Computed values

Compound & Symmetry & System & Functional & Remark & Conduction-band effective mass [m0] & experimental value \\
\hline
KCN$_5$O$_2$ & #9 & (001) biaxial strain, ε$_∥$ = -1.5%, ε$_⊥$ = 0 & r²SCAN & doubtful & 5.09 & - \\
C$_2$H$_{12}$N$_{12}$O$_4$ & #15 & at 4 GPa & r2SCAN+D3(BJ) & - & 7.60 & - \\
zinc-blende ZnTe & - & - & PBEsol+D3(BJ) & - & 0.09 & electron mass = 0.13 m_e \\
BaP2O4H4 & Ccce & +0.5% uniaxial strain along [001] & rev-vdW-DF2 & - & 0.74 & - \\
C$_9$H$_9$ClO$_3$ & #4 & at 0.5 GPa & r2SCAN+D3(BJ) & doubtful & 6.05 & - \\
Pb$_2$ZrSnO$_6$ & #25 & (001) biaxial strain, ε$_∥$ = +2%, ε$_⊥$ = 0 & HSE & - & 0.37 & - \\
Sn$_2$Ge$_2$SeTe$_3$ & #6 & +1.6% [010] uniaxial strain & rev-vdW-DF2 & doubtful: the gap is so narrow that the bands may be inverted & 0.19 & - \\
SnSi$_6$C$_7$ & #44 & - & r²SCAN & - & 0.29 & - \\
K2ScTlF6 & R3 & - & GGA-PBEsol & - & 1.06 & - \\
SrIn$_2$SnO$_6$ & #148 & - & LDA & - & 0.31 & - \\
Ca$_2$Ge$_4$Se$_3$S$_3$ & #10 & constrained to the Ca$_2$Sn$_4$Se$_3$S$_3$ lattice & LDA & - & 0.21 & - \\
C$_4$H$_{12}$I$_4$N$_2$ & #2 & at 9 GPa & HSE06+D3 & - & 0.74 & - \\